DFT (PBEsol) predicts that Cr₂CN in R3̄m (spins antiparallel between neighbouring (0001) planes) has a largest atomic spin magnetic moment of 1.679 Bohr magnetons and an energy relative to the FM-initialized state of 17.51 meV per Cr atom. DFT (PBE) predicts that ordered ScIn₀.₅Ga₀.₅O₃ in R3 ((0001)-plane biaxial strain: +0.5%) has a CBM effective mass of 0.43 m0. DFT (PBE) gives In₂Ga₅P₇ in R3m ((0001)-plane biaxial strain: +1.5%) a unit-cell edge length a of 4.042 Å, a cell length c of 68.08 Å, a mass density of 4.112 g/cc, a mean distance to the closest neighbouring atom of 2.412 Å, a shortest Ga–neighbor distance in the first coordination shell of 2.376 Å and a maximum distance from Ga to its first-shell neighbors of 2.450 Å. DFT (PBEsol) predicts that Pb₃Ti₂SnO₉ in P4mm ((100)-plane biaxial strain: +1%) has a cell length c of 12.55 Å, a mass density of 8.323 g/cc, a mean distance to the closest neighbouring atom of 2.047 Å, a shortest Pb–neighbor distance in the first coordination shell of 2.505 Å, a maximum distance from Pb to its first-shell neighbors of 3.159 Å and a strain perpendicular to the (100) plane of -0.801 %. HSEsol predicts that Li₄SrSe₂I₂ in P4/mmm (uniaxial strain ∥ [110]: +2%) has a calculated min. direct gap of 3.005 eV. SevenNet-l3i5+D3(BJ) (machine-learned potential) gives zinc oxide a V/N of 12.2 Å3/atom. When ZnO (P63mc) is measured, the volume is 11.90 Å³/atom (293 K, diffraction). DFT (PBEsol) gives Ti₂TaVSi₄ in Pmmm (+1.5% strain along [010], no Poisson relaxation) a calculated E_gap of 0.00 eV. PBE+D3(BJ) gives InGaAsSb in Pmm2 a V/N of 28.6 Å3/atom.